Computed values

Formula; Space group; System; Theory; Volume [Å³/atom]; observed
Zn₃V; #194; -; SevenNet-0 (machine-learned potential); 14.2; Zn3V (Pm-3m): volume 14.24 Å³/atom (diffraction)
ZnS; P3m1; at 2 GPa; DFT-HSE06; 19.5; ZnS (P63mc) at ambient pressure: volume 19.81 Å³/atom (diffraction)
CdPb₃Se₄; #139; at p = 6 GPa; DFT-HSE06; 25.4; -
LuNiIn2; Cmcm; -; DFT-PBEsol; 19.4; -